First-principles data

tetragonal GeO4Zr [P-4m2, tetragonal] was studied in GGA-PBE (remark: without LO-TO splitting), where its ω_max(Γ) equals 678 cm⁻¹. Measurements on GeO4Zr (I41/a) find a highest zone-centre phonon of 802 cm⁻¹ (powder, Raman spectroscopy).

monoclinic SiSn [Cm, monoclinic] was studied in GGA-PBE (remark: without LO-TO splitting), where its ω_max(Γ) equals 402 cm⁻¹.

Within rVV10, CrNbS4 [P-6m2] (remark: doubtful; without LO-TO splitting) is found to have an ω_max(Γ) of 438 cm⁻¹.

trigonal CoNiPd2 [P3m1, trigonal] was studied in EAM (force field) (remark: without LO-TO splitting), where its ω_max(Γ) equals 277 cm⁻¹.

monoclinic CdMgO3Zn [Cm, monoclinic] (+3% shear strain between [010] and [001]) was studied in SevenNet-l3i5 (machine-learned potential) (remark: without LO-TO splitting), where its ω_max(Γ) equals 523 cm⁻¹.

zircon-type GeO4Th (-2% uniaxial strain along [100]) was studied in r2SCAN meta-GGA (remark: without LO-TO splitting), where its ω_max(Γ) equals 842 cm⁻¹.

TiPtSi [Pnma] was studied in r2SCAN+rVV10 (remark: without LO-TO splitting), where its ω_max(Γ) equals 455 cm⁻¹.

rhombohedral MgPbSe2 [R3m, rhombohedral] was studied in RPBE (remark: without LO-TO splitting), where its ω_max(Γ) equals 243 cm⁻¹.

Within PET-OMAD-S (machine-learned potential), trigonal Hg2SSe [P3m1, trigonal] (on the lattice of Cd2SSe) (remark: without LO-TO splitting) is found to have an ω_max(Γ) of 253 cm⁻¹.

Within GFN1-xTB (tight binding), orthorhombic B7InN8 [Cmm2, orthorhombic] (remark: doubtful: it relaxed to a cell whose proportions differ from the given one's by over 8%; without LO-TO splitting) is found to have an ω_max(Γ) of 1427 cm⁻¹.

rock-salt CTa [Fm-3m, cubic] (+3% uniaxial strain along [001]) was studied in GGA-PBEsol (remark: without LO-TO splitting), where its ω_max(Γ) equals 572 cm⁻¹.

Cs2I6Sn double perovskite was studied in r2SCAN meta-GGA (remark: without LO-TO splitting), where its ω_max(Γ) equals 159 cm⁻¹.

Within MACE-MPA-0 (machine-learned potential), B2 HfRu [Pm-3m, cubic] (remark: without LO-TO splitting) is found to have an ω_max(Γ) of 146 cm⁻¹.

tetragonal As2Ga2InSb [I-4m2, tetragonal] (+3.6% shear strain between [110] and [001]) was studied in PET-OMat-S (machine-learned potential) (remark: without LO-TO splitting), where its ω_max(Γ) equals 227 cm⁻¹.

NaCl-type SSn (+2% biaxial strain in the (001) plane) was studied in GGA-PBEsol (remark: without LO-TO splitting), where its ω_max(Γ) equals 60 cm⁻¹.

Within PW91, 2H-GaSb (-1.5% uniaxial strain along [11-20]) (remark: doubtful: differences from other cells or methods may come from unequal k-meshes, smearings or other settings; without LO-TO splitting) is found to have an ω_max(Γ) of 221 cm⁻¹. In experiments on unstrained GaSb (zinc blende, F-43m), the highest zone-centre phonon is 225.6 cm⁻¹ (Raman scattering).

Within MACE-MPA-0 (machine-learned potential), trigonal C7GeHf2Si6 [P3m1, trigonal] (remark: without LO-TO splitting) is found to have an ω_max(Γ) of 843 cm⁻¹.

zinc-blende InP [F-43m] was studied in PET-MAD-S 1.6+D3(BJ) (machine-learned potential) (remark: without LO-TO splitting), where its ω_max(Γ) equals 297 cm⁻¹. When InP (F-43m) is measured, the highest zone-centre phonon is 302 cm⁻¹ (zinc blende, confocal micro-Raman).

Within MACE-MPA-0 (machine-learned potential), trigonal GePb2S3 [P3m1, trigonal] (remark: without LO-TO splitting) is found to have an ω_max(Γ) of 258 cm⁻¹.

Within rVV10, tungstenite (S2W) [P6_3/mmc, hexagonal] (remark: without LO-TO splitting) is found to have an ω_max(Γ) of 418 cm⁻¹. Measurements on S2W (P63/mmc) find a highest zone-centre phonon of 438 cm⁻¹ (at 300 K, by infrared reflectance, on a pressed pellet).

Within revPBE, SrTiO3 [P4mm] (remark: without LO-TO splitting) is found to have an ω_max(Γ) of 563 cm⁻¹. In the lab, SrTiO3 (cubic perovskite, Pm-3m) shows a highest zone-centre phonon of 546 cm⁻¹ (earlier experimental reports).

Within GFN1-xTB (tight binding), hexagonal MoSSe [P-6m2, hexagonal] (+0.5% uniaxial strain along [0001]) (remark: doubtful: it relaxed to a cell whose proportions differ from the given one's by over 8%; without LO-TO splitting) is found to have an ω_max(Γ) of 390 cm⁻¹. Experiment gives MoSSe (Janus 2H-type monolayer, P3m1) a highest zone-centre phonon of 444 cm⁻¹ (monolayer, 10 K, Raman).

cubic HfO3Sr was studied in PET-MAD-S 1.6 (machine-learned potential) (remark: without LO-TO splitting), where its ω_max(Γ) equals 588 cm⁻¹.

Within GGA-PBE, rutile O2Sn (remark: without LO-TO splitting) is found to have an ω_max(Γ) of 706 cm⁻¹. Experimentally, it has a highest zone-centre phonon of 782 cm⁻¹ (rutile, single crystal, B2g).